First-principles data

At the PBE+D3(BJ) level, PdTaNbS6 (space group Cm) shows a unit-cell parameter a of 11.56 Å, a lattice constant b of 3.240 Å, a lattice parameter c of 9.820 Å, a mass density of 5.696 g/cm^3, a mean NN distance of 2.399 Å and a cell angle beta (conventional cell) of 114.8 °.
At the PBE+U level, cubic SrTiO3 (space group Pm-3m) shows a V/N of 12 Å³/atom. As measured, it has a volume of 11.91 Å³/atom (diffraction).
At the rVV10 level, a two-dimensional crystal of WS2 (space group P6_3/mmc, no. 194) (1-layer) shows a mh* (harmonic average over directions) of 0.429 m0.
According to GGA-PBEsol, a neutral Al-on-Ga antisite (site 1 of 2) in InGa2AlSb4 (space group Pmm2, no. 25) (-2.25% equibiaxial strain parallel to (100) ({100} of the underlying tetragonal lattice), 32-atom simulation cell, pure elements as reservoirs) (remark: doubtful) has a defect formation enthalpy ΔHf of 0.0 eV.
At the GGA-PBEsol level, the (001) surface of RuCoGeSi (space group P2_1, no. 4) (t_film = 14.1 Å) shows an E_surf of 2.1 J/m2.
At the GGA-PBEsol level, Au6SbAsS6 (space group R3, no. 146) shows a V/N of 21 Å³/atom.
At the r²SCAN level, I substituting for Cl in YBi2O4Cl (space group P4/mmm) (1 in 4) shows a unit-cell parameter a of 3.878 Å, a lattice parameter c of 9.181 Å, an average nearest-neighbor distance at the 20-coordinate dopant site of 3.660 Å and a relative change in volume per atom of 3.062 %.
At the r²SCAN level, a neutral C vacancy defect in ThAl4C4 (space group I4/m, no. 87) (27 atoms per supercell) shows a D(E) averaged from about 0.4 eV below to about 0.4 eV above EF of 0.138 states/eV per atom.
According to r²SCAN, Cd4TeSe2S (space group P-42m, no. 111) has an electron band mass of 0.10 m0.
According to r²SCAN, the (100) surface of MgZn4O5 (space group I-4, no. 82) (t_film = 3.6 Å) has an electron affinity χ of 4.7 eV. Experimentally, Zn0.8Mg0.2O (P63mc) has an electron affinity of 3.7 eV (film, UPS and UV-vis Tauc gap).
According to GGA-PBE, a neutral In interstitial in In5NAs4 (space group Cm, no. 8) (30 atoms per supercell) has a D(E) averaged from about 0.4 eV below to about 0.4 eV above EF of 0.119 states/eV per atom.
According to GGA-PBE, AlInO3 (space group P63/mmc) has a V/N of 11 Å³/atom.
According to revPBE, the (11-20) surface of hcp Ir (t_film = 8.3 Å) has a D(E) averaged from about 0.2 eV below to about 0.2 eV above EF of 1.179 states/eV per atom.
According to r²SCAN, Ba3SrO4 (space group Pm-3m) (remark: doubtful: it includes the strain energy of another functional's geometry) has an energy of mixing ΔE_mix (reference states: BaO and SrO, both in space group Fm-3m) of 41.81 meV/atom.
At the GGA-PBE level, a neutral Re vacancy defect in WReO6 (space group P4/mmm, no. 123) (32 atoms per supercell) shows an avg. 1NN radial relaxation around the defect (+ outward, − inward) of 0.061 Å and a max. displacement of host atoms of 0.223 Å.
At the PET-OMat-S (machine-learned potential) level, the (010) surface of SnGeSeTe (space group Cm, no. 8) (t_film = 4.2 Å) shows an E_surf of 0.2 J/m2.
At the PBEsol+D3 level, the (10-10) surface of GaN (t_film = 11.0 Å) shows an electron affinity χ of 4.4 eV. Experiment gives it an electron affinity of 4.06 eV ((10-10) face, scanning tunnelling spectroscopy in vacuum).
According to r2SCAN+rVV10, the (0001) surface of ilmenite-type LiNbO3 (space group R-3) (14.2 Å film) has an electron affinity χ of 2.6 eV. Measurements on LiNbO3 (R3c) find an electron affinity of 1.5 eV.
According to LAK, a two-dimensional crystal of ZrSnN2Cl2 (remark: doubtful: it includes the strain energy of another functional's geometry) has a formation energy per atom of -1.2 eV per atom.
According to r²SCAN, Sn4Si4C5Ge3 (space group Pm, no. 6) has a D(E) averaged from about 0.4 eV below to about 0.4 eV above EF of 0.117 states/eV per atom.
According to rVV10, the (001) surface of Hf2NbN3 (space group Immm) (19.0 Å film) has a D(E) averaged from about 0.2 eV below to about 0.2 eV above EF of 0.417 states/eV per atom.
According to GGA-PBE, Ag substituting for Mo in NbWMo (space group P3m1) (16.7% Ag) has a D(E) averaged from about 0.4 eV below to about 0.4 eV above EF of 0.675 states/eV per atom.
According to DFT-LDA, a (001) film of Ti3O5 (about 10 Å thick) has a vacuum work function of 3.6 eV.
At the GGA-PBE level, Mn substituting for Ni in NiSi2 (space group Fm-3m) (1 in 8) shows a substitution energy of -0.1 eV.
At the r2SCAN+rVV10 level, the (001) surface of Al2Cu (space group P2/m) (19.6 Å film) (remark: doubtful: it includes the strain energy of another functional's geometry) shows an E_surf of 1.2 J/m2.
According to PET-OMat-S (machine-learned potential), the (001) surface of KNaTe (space group Pnma, no. 62) (t_film = 18.8 Å) has an E_surf of 0.3 J/m2.
At the r²SCAN level, a Mn-for-Cu substitution in stannite Cu2HgSnSe4 (space group I-42m, no. 121) (doped with 25% manganese) (remark: doubtful: the moment doesn't fit the electron count, so bands are partly filled on this k-mesh) shows a net spin magnetisation per cell of 4.433 μB and a max. atomic spin moment ms of 4.226 μB.
At the GGA-PBEsol level, the (100) surface of Ga3As2Sb (space group I-4m2, no. 119) (t_film = 4.1 Å) shows an electron affinity χ of 3.9 eV.
At the vdW-DF-C09 level, a Sn-for-In substitution in YScInN3 (space group Imm2, no. 44) (1 in every 9 substituted) (remark: doubtful: it includes the strain energy of another functional's geometry) shows a substitution energy of 0.9 eV.
At the r²SCAN level, In4BrCl3 (space group Cm, no. 8) shows a formation energy per atom of -0.9 eV per atom.
According to GGA-PBEsol, FeCo4 (space group I4/mmm) has a magnetic moment per atom of 1.8 μB/atom. Measurements on Fe0.2Co0.8 (alloy) find a saturation moment per atom of 1.95 μB.
According to DFT-LDA, the (11-20) surface of InGaNAs (space group P3m1) (7.5 Å film) has an IP of 5.2 eV.